{"compound": "zinc-blende gallium antimonide", "space_group": "F-43m", "method": "PET-MAD-S 1.6 (machine-learned potential)", "volume [Å3/atom]": 28.9}
{"compound": "alpha-tantalum hemicarbide", "space_group": "P-3m1", "system": "pressure: 9 GPa", "method": "DFT (PBE)", "volume [Å3/atom]": 13.5, "expt.": "Ta2C (P-3m1) at ambient pressure: volume 13.77 Å³/atom (293 K, diffraction)"}
{"compound": "B32 lithium aluminide", "system": "under biaxial strain of +2% in the (001) plane", "method": "DFT (PBEsol)", "volume [Å3/atom]": 16.0}
{"compound": "tetragonal Cu2Ge", "space_group": "P4/nmm", "method": "DFT (PBE)", "volume [Å3/atom]": 14.1}
{"compound": "rhombohedral ordered Ga0.5Al0.5P", "space_group": "R3m", "method": "PET-OMAD-S+D3(BJ) (machine-learned potential)", "volume [Å3/atom]": 19.8}
{"compound": "cubic BaF2", "space_group": "Fm-3m", "system": "+3% uniaxial strain along [110]", "method": "PET-OMAD-S (machine-learned potential)", "volume [Å3/atom]": 19.7, "expt.": "unstrained BaF2 (Fm-3m): volume 19.86 Å³/atom (diffraction)"}
{"compound": "D022 titanium trialuminide", "method": "DFT (PBE)", "volume [Å3/atom]": 15.9}
{"compound": "cubic Li2IrGa", "space_group": "F-43m", "method": "LAK", "volume [Å3/atom]": 13.5, "expt.": "Li2IrGa (Fm-3m): volume 13.77 Å³/atom (diffraction)"}
{"compound": "B1 scandium mononitride", "method": "MACE-MPA-0 (machine-learned potential)", "volume [Å3/atom]": 11.5, "expt.": "volume 11.46 Å³/atom (diffraction)"}
{"compound": "trigonal silicon carbide", "space_group": "P3m1", "system": "pressure: 5 GPa", "method": "Tersoff (force field)", "volume [Å3/atom]": 9.9, "expt.": "SiC (R3m) at ambient pressure: volume 10.33 Å³/atom (diffraction)"}
{"compound": "δ-WN", "space_group": "P-6m2", "method": "AM05", "volume [Å3/atom]": 10.1, "expt.": "volume 10.23 Å³/atom (diffraction)"}
{"compound": "cubic AuAgIn", "space_group": "F-43m", "method": "DFT-LDA", "volume [Å3/atom]": 20.9}
{"compound": "rock-salt potassium fluoride", "system": "under biaxial strain of +2% in the (001) plane", "method": "PBEsol+D3(BJ)", "volume [Å3/atom]": 18.5, "expt.": "unstrained KF (Fm-3m): volume 19.11 Å³/atom (diffraction)"}
{"compound": "cubic zinc telluride", "system": "under biaxial strain of -1.2% in the (001) plane", "method": "Stillinger-Weber (force field)", "volume [Å3/atom]": 28.1, "expt.": "unstrained ZnTe (F-43m): volume 28.22 Å³/atom (diffraction)"}
{"compound": "wurtzite ZnO", "space_group": "P63mc", "system": "+1.6% biaxial strain in the (0001) plane", "method": "WC", "volume [Å3/atom]": 12.0, "expt.": "unstrained ZnO (P63mc): volume 11.90 Å³/atom (298 K, diffraction)"}
{"compound": "hcp cadmium metal", "method": "RPBE+D3", "volume [Å3/atom]": 23.5, "expt.": "volume 21.59 Å³/atom (diffraction)"}
{"compound": "fcc Ir", "space_group": "Fm-3m", "system": "+1.5% biaxial strain in the (001) plane", "method": "optB88-vdW", "volume [Å3/atom]": 14.9, "expt.": "unstrained Ir (Fm-3m): volume 14.15 Å³/atom (diffraction)"}
{"compound": "α-Zr", "space_group": "P63/mmc", "method": "DFT (PBE)", "volume [Å3/atom]": 23.3, "expt.": "volume 23.28 Å³/atom (diffraction)"}
{"compound": "chalcopyrite silver gallium telluride", "method": "DFT-LDA", "volume [Å3/atom]": 28.7, "expt.": "volume 29.51 Å³/atom (diffraction)"}
{"compound": "ZrSc2B6", "space_group": "R-3m", "method": "DFT-LDA", "volume [Å3/atom]": 9.7}
{"compound": "cubic ordered AlAs0.25P0.75", "space_group": "P-43m", "method": "DFT (PBEsol)", "volume [Å3/atom]": 21.0}
{"compound": "orthorhombic CaPd2P2", "space_group": "Fmmm", "method": "DFT (PBEsol)", "volume [Å3/atom]": 16.3}
{"compound": "body-centered cubic molybdenum", "method": "DFT-LDA", "volume [Å3/atom]": 15.0, "expt.": "volume 15.58 Å³/atom (diffraction)"}
{"compound": "zinc-blende GaP", "space_group": "F-43m", "method": "DFT (PBEsol)", "volume [Å3/atom]": 20.1, "expt.": "volume 20.24 Å³/atom (diffraction)"}
{"compound": "antiperovskite Sc3InN", "method": "DFT (PBE)", "volume [Å3/atom]": 17.9, "expt.": "volume 17.60 Å³/atom (diffraction)"}
{"compound": "spinel magnesium thioaluminate", "method": "PET-MAD-S 1.6 (machine-learned potential)", "volume [Å3/atom]": 18.9, "expt.": "MgAl2S4 (Pnma): volume 19.10 Å³/atom (diffraction)"}
{"compound": "zinc-blende beryllium selenide", "method": "DFT (PBEsol)", "volume [Å3/atom]": 16.9}
{"compound": "alpha-tin", "method": "AM05", "volume [Å3/atom]": 35.2, "expt.": "volume 34.19 Å³/atom (diffraction)"}
{"compound": "cubic WPdSi", "space_group": "F-43m", "method": "r2SCAN meta-GGA", "volume [Å3/atom]": 16.8}
{"compound": "hexagonal lutetium", "space_group": "P63/mmc", "system": "pressure: 4 GPa", "method": "r2SCAN meta-GGA", "volume [Å3/atom]": 26.9, "expt.": "Lu (P63/mmc) at ambient pressure: volume 29.50 Å³/atom (diffraction)"}
{"compound": "CsCl-type PdCa", "method": "SevenNet-0 (machine-learned potential)", "volume [Å3/atom]": 22.1}
{"compound": "body-centered cubic potassium metal", "method": "DFT (PBEsol)", "volume [Å3/atom]": 71.0, "expt.": "volume 71.77 Å³/atom (66 K, diffraction)"}